## rhombohedral S3SbTl3 (R3m)
PET-OMat-S (machine-learned potential) results
enthalpy of formation: -0.3 eV per atom

## tetragonal Fe2Hf3Ni (P4/mmm), [100] axis strained uniaxially by +2%
DFT-PBEsol results
frequency of the lowest Γ-point optical mode (negative values denote imaginary frequencies): 60.71 cm-1

## tetragonal B2NRh2Sr (I4/mmm)
DFT-PBEsol results
density of states within about 0.2 eV of the Fermi energy: 0.262 states/eV per atom
shear modulus (VRH average): 76.32 GPa
Young's modulus E in the Hill approximation: 202.1 GPa
C11: 248.8 GPa
C12: 183.7 GPa
C13: 130.2 GPa

## orthorhombic ordered Mg0.5Hg0.5S (Pmn21)
DFT (LDA) results
CBM effective mass: 0.17 m_0

## orthorhombic CaCdSe5Zn3 (Imm2)
DFT-r2SCAN results
enthalpy of formation: -1.0 eV per atom

## Y6PO12 (R-3)
DFT-r2SCAN results
remark: without LO-TO splitting
highest optical phonon frequency at Γ: 667 cm-1

## beta-BeO
r2SCAN0 results
theoretical minimum direct band gap: 10.38 eV
measured: BeO (wurtzite, P63mc): band gap = 10.6 eV

## monoclinic Al4As3In2PSb2 (C2)
DFT-PBEsol results
compression modulus: 62 GPa